First-principles data

Formula; Symmetry; Case; Functional; Remark; Result; measured
Ba2MoO6Zn; Fm-3m, no. 225; at 16 GPa; PBE; doubtful; static dielectric constant ε0 23.7; -
vanadium dioxide(R); -; ε_biax = +0.8% in the (001) plane; SevenNet-0 (machine-learned potential); -; mean atomic volume 10.4 Å³ per atom; unstrained VO2 (P42/mnm): volume = 9.77 Å³/atom (diffraction)
Al4CuNiW2; P4/mmm, no. 123; ε_biax = +0.8% in the (001) plane; PBEsol; -; strain along the (001) plane normal -1.018 %; -
O6Sb2Sn; R3, no. 146; -; r²SCAN+rVV10; -; calculated lowest direct bandgap 2.304 eV; -
Co3S2Sn2; R-3m, no. 166; ε_biax = +3% in the (10-10) plane; PBE; -; "maximum site-projected spin moment 0.419 μB; energy relative to the unstrained structure 13.88 meV atom⁻¹; mean in-plane stress σ∥ (positive = tensile) 4.602 GPa"; unstrained Co3S2Sn2 (rhombohedral shandite, R-3m): ordered moment = 0.3 μB (for Co, earlier transport measurements as cited)
half-Heusler HfNiSi; -; +0.75% [001] uniaxial strain; PET-OMat-S (machine-learned potential); -; "energy relative to the unstrained structure 0.680 meV atom⁻¹; uniaxial normal stress (compression negative) 1.829 GPa"; -
CuO3Zn2; P63mc, no. 186; -; PBE; -; mean atomic volume 12.2 Å³ per atom; -
Ga2Y; P6/mmm, no. 191; -; r²SCAN; -; mean atomic volume 20.8 Å³ per atom; volume = 21.05 Å³/atom (diffraction)
As2MgRu; R3m, no. 160; -; LDA; -; mean atomic volume 22.9 Å³ per atom; -
MnSb2W; P-3m1, no. 164; -; PBEsol; doubtful: it relaxed to a cell whose proportions differ from the given one's by over 8%; "total density of states (TDOS) at EF 0.832 states/eV per atom; average vF 2.897 10⁵ m/s; maximum site-projected spin moment 0.000 μB"; -
tetragonal thallium monosulfide; I4/mcm, no. 140; at 4 GPa; r²SCAN; -; "cell length a 7.545 Å; c 6.759 Å; mass per unit volume 8.162 g/cc; nearest-neighbor distance averaged over all atoms 2.726 Å; minimum first-shell distance around Tl 2.553 Å; longest Tl–neighbour distance in the first coordination sphere 3.379 Å"; "TlS (I4/mcm) at ambient pressure: a = 7.77, c = 6.79 Å; TlS (tetragonal, I4/mcm) at ambient pressure: density = 7.61 g/cm³"
ordered TlCuCl1.5Br1.5; Cm, no. 8; -; PBE; doubtful: it includes the strain energy of another functional's geometry; E_f -0.62 eV/atom; -
Co4Zr4Ge7; I4/mmm; -; PBE; -; E_f -0.62 eV/atom; -
GaS; -; sheet, +1.5% uniaxial strain in its plane, at right angles to a shortest lattice vector; PBE; -; ionization potential 6.07 eV; -
orthorhombic perovskite barium titanate; -; ε_biax = +2.4% in the (001) plane; MACE-MPA-0 (machine-learned potential); -; "energy relative to the unstrained structure 13.54 meV atom⁻¹; mean in-plane stress σ∥ (positive = tensile) 6.337 GPa"; -
NiAs-type MoN; P63/mmc; -; PBE; -; mean atomic volume 10.1 Å³ per atom; MoN (P63mc): volume = 10.01 Å³/atom (diffraction)
AuFeV2O7; C2; +1.5% biaxial strain in the (001) plane, other dimensions held; PBE; -; total magnetic moment per atom 0.45 μ_B/atom; -
SnGe; F-43m; -; PBEsol; -; mean atomic volume 28.5 Å³ per atom; -
MnSb2Ti5; I4/mcm, no. 140; -; PBE; -; E_f -0.41 eV/atom; -
ordered W0.5Mo0.5S1.5Se0.5; P3m1, no. 156; -; WC; -; calculated band gap Eg 0.70 eV; -
La2TaNbO8; P2; +1% uniaxial strain along [001]; PBEsol; -; "cell length a 5.277 Å; unit-cell parameter b 5.644 Å; c 5.511 Å; mass per unit volume 6.928 g/cc; nearest-neighbor distance averaged over all atoms 2.002 Å; minimum first-shell distance around Nb 1.854 Å"; -
quartz (silica); P3221, no. 154; -; HSE06@PBE; -; calculated band gap Eg 7.69 eV; band gap = 8.9 eV (hexagonal, direct)
ordered W0.75Mo0.25S0.75Se1.25; P3m1, no. 156; -; PBE+D3(BJ); -; hole conductivity effective mass (directional harmonic mean) 1.088 m₀; -
wurtzite Si0.5Ge0.5; P63mc, no. 186; -; HSE06; -; calculated lowest direct bandgap 1.194 eV; -
ZrSnPtSe6; R3; -1.6% biaxial strain in the (0001) plane; rev-vdW-DF2; -; "energy relative to the unstrained structure 3.861 meV atom⁻¹; mean in-plane stress σ∥ (positive = tensile) -1.555 GPa"; -
rock-salt titanium nitride; -; +0.5% [111] uniaxial strain; PET-OMAD-S (machine-learned potential); -; "energy relative to the unstrained structure 0.259 meV atom⁻¹; uniaxial normal stress (compression negative) 1.776 GPa"; -
Co6TaW; P4/mmm, no. 123; -; PBE; -; E_f -0.11 eV/atom; -
HPZn2; P-6m2, no. 187; at 6 GPa; PBEsol; -; mean atomic volume 14.7 Å³ per atom; -
Li2O6PTa; R3, no. 146; -; PW91; -; hole conductivity effective mass (directional harmonic mean) 2.266 m₀; -
ordered K0.5Li0.5AuS; Amm2, no. 38; ε_biax = +0.8% in the (001) plane; r²SCAN+D3(BJ)-ATM; -; mean atomic volume 24.2 Å³ per atom; -
C2SiZr; R3m, no. 160; +0.8% [0001] uniaxial strain; HSE06@PBE; -; calculated band gap Eg 1.76 eV; -
ordered Ge0.875Si0.125; R3, no. 146; -; LDA; -; mean atomic volume 20.0 Å³ per atom; -